First-principles data

HfPtCuIn (#216) / r²SCAN / unit-cell edge length a: 6.469 Å / mass per unit volume: 13.54 g cm⁻³ / mean NN distance: 2.801 Å
MnFe (#51) / HSE06 / calculated bandgap: 0.00 eV
Cu3Au-type ZrIr3, 2 GPa / WC / calculated bandgap: 0.00 eV
rock-salt GaP (Fm-3m) / r²SCAN / volume per atom: 16.7 Å3/atom [experimental value: GaP (F-43m): volume = 20.24 Å³/atom (diffraction)]
CdSc2S4 (R-3m) / HSE06+D3 / mass per unit volume: 3.683 g cm⁻³ / mean NN distance: 2.568 Å / unit-cell edge length a: 3.756 Å / c: 36.60 Å / ⟨d⟩ from the Sc site to its 6 NNs: 2.611 Å
LaSc6InN8 (#12) / HSE06 / calculated minimum vertical band gap: 0.661 eV
Hf2RuPdP2 (#122) / PET-MAD-S 1.6 (machine-learned potential) / isotropic shear modulus μ (Hill approximation): 45.31 GPa / modulus of elasticity (Hill average): 125.2 GPa / C11: 211.6 GPa / C12: 160.1 GPa / C13: 152.9 GPa / C33: 224.6 GPa
Tl4Bi3Sb (#139) / HSE06 / volume per atom: 31.1 Å3/atom
InGa3As3Sb (#160) / r2SCAN-L / average DOS within approximately ±0.2 eV of the Fermi level: 0.061 states/eV per atom
Fe3Pd5 (#65), magnetic ordering: ferromagnetic / LDA / total magnetic moment per atom: 1.33 Bohr magnetons per atom
Si3NbC2N2 (R3m) / HSE06 / average DOS within approximately ±0.2 eV of the Fermi level: 0.184 states/eV per atom
Ti2Al3Co3 (R-3m) / LDA (remark: doubtful: the average over energy may be far from the value at the Fermi level itself, and can even change the other way) / average DOS within approximately ±0.4 eV of the Fermi level: 0.773 states/eV per atom
IrNi4 (#71) / SevenNet-l3i5 (machine-learned potential) / heat of formation: 0.03 eV atom⁻¹
TiNi2Si6 (#164) / HSE06 / calculated bandgap: 0.00 eV
NbTiPt2S8 (#12) / HSE06 / calculated bandgap: 0.00 eV
Sn2GeTe6 (#148) / rev-vdW-DF2 / calculated bandgap: 0.00 eV
SnS2 (R-3m), +0.5% biaxial strain in the (10-10) plane / rev-vdW-DF2 / volume per atom: 23.2 Å3/atom
Ca2RhAlO6 (#12) / SevenNet-0 (machine-learned potential) / B0: 160 GPa
YInRu2O7 (#74) / r²SCAN (remark: not the ground state) / heat of formation: -1.94 eV atom⁻¹
Ni3Tl2Se2 (R-3m) / MS-PBEl / 589 nm reflectivity: 43.18 % / n at 589 nm: 3.128 / extinction coefficient at 589 nm: 2.232 / n at 193 nm: 1.419 / extinction coefficient at 193 nm: 2.232
In4B2P5Sb (P3m1), on the lattice of Ga4B2P5Sb / rMS-RPBEl / calculated bandgap: 0.00 eV
PdAu5Ni4 (#65) / HSE06 / calculated bandgap: 0.00 eV
WZ InP, -1.6% (10-10) biaxial strain / r²SCAN / total energy per atom referenced to zero strain: 5.483 meV/atom / mean in-plane stress σ∥ (positive = tensile): -2.156 GPa
Sn2BO3Br (#150) / PBEsol / static k value: 16.4